Calculated properties

HfTi2Pt2NiAl3 (Amm2)
functional: BLYP
volume: 16.6 Å³/atom

Cu2Ba2S3O (Fmmm)
functional: HSE12s
volume: 22.2 Å³/atom

ZnHg3CdTe5 (R3m)
functional: Stillinger-Weber (force field)
volume: 32.6 Å³/atom

Cu4Hg2SiGeS4Se4 (P1)
functional: MACE-MPA-0 (machine-learned potential)
volume: 21.9 Å³/atom

In4BiSb3O8 (R-3m)
functional: SevenNet-0 (machine-learned potential)
volume: 16.8 Å³/atom

BaYb2NiO5 (Immm)
functional: HSE06
remark: doubtful: the pseudopotential, basis or grid may have caused an error
volume: 13.0 Å³/atom
measured: volume 13.11 Å³/atom (diffraction)

Ca6Si2NF (Fm-3m)
functional: LDA
volume: 20.2 Å³/atom

silver aluminum selenide (AgAlSe2) (Pna2_1)
functional: PBEsol
volume: 24.1 Å³/atom
measured: AgAlSe2 (I-42d): volume 23.83 Å³/atom (diffraction)

Ca3Cu2O4Br2 (I4/mmm)
functional: r2SCAN+D3(BJ)
volume: 15.6 Å³/atom

Pt2WTa5 (P-4m2)
functional: PBEsol
volume: 16.7 Å³/atom

Ni5Ir (P-62m)
functional: PBEsol
volume: 11.1 Å³/atom

Mg2Sr3As4 (C2/m)
functional: r2SCAN
volume: 26.6 Å³/atom

HgZn2Te3 (P3m1)
functional: PBEsol
volume: 29.9 Å³/atom

PdCuIn2Sn4 (P2/m)
functional: PET-OMat-S (machine-learned potential)
volume: 24.9 Å³/atom

Cu3CoPd4O8 (R-3m)
functional: CHGNet 0.3.0 (machine-learned potential)
volume: 11.4 Å³/atom

Cu3NiCoPt (Cm)
functional: r2SCAN
volume: 12.1 Å³/atom

Zr4Nb2Fe3Zn3 (C2/m)
functional: SevenNet-0 (machine-learned potential)
volume: 16.6 Å³/atom

Ta2Se3 (P2_1/m)
functional: MACE-MPA-0 (machine-learned potential)
volume: 20.6 Å³/atom

CaTiSb2 (R3m)
functional: PET-OMat-S (machine-learned potential)
volume: 26.9 Å³/atom

silver gallium sulfide (AgGaS2) (Pmn2_1)
functional: r2SCAN
volume: 21.8 Å³/atom
measured: AgGaS2 (I-42d): volume 21.30 Å³/atom (diffraction)

PdNbSi (Pnma)
functional: PBEsol
volume: 14.8 Å³/atom

Mg2ZnN2 (I4/mmm)
functional: HSE06
volume: 11.9 Å³/atom

Fr2TlRhF6 (Fm-3m)
functional: r2SCAN+SOC
volume: 20.1 Å³/atom

Mn3Ge (Pm-3n)
functional: HSEsol
remark: doubtful
volume: 15.5 Å³/atom

AlPt2Mg (P4/mmm)
functional: PET-OMat-S (machine-learned potential)
volume: 15.3 Å³/atom

LaAgF4 (P4/mmm)
functional: r2SCAN+D3(BJ)
volume: 15.8 Å³/atom

Tl2MgSiTeSe3 (Cm)
functional: PBEsol
volume: 27.0 Å³/atom

Mo5Ta7W4 (P-43m)
functional: PET-OMat-S (machine-learned potential)
volume: 16.8 Å³/atom

cobalt monoboride (CoB) (Cmcm)
functional: SevenNet-l3i5 (machine-learned potential)
volume: 7.8 Å³/atom
measured: CoB (Pnma): volume 7.86 Å³/atom (diffraction)

Np2AsP (P4/mmm)
functional: PBEsol
volume: 19.4 Å³/atom

AlGa2Sc4BN8 (P1)
functional: PBEsol
volume: 10.7 Å³/atom

Fe2BaSe4 (I4/m)
functional: r2SCAN
remark: not the ground state; doubtful
volume: 23.3 Å³/atom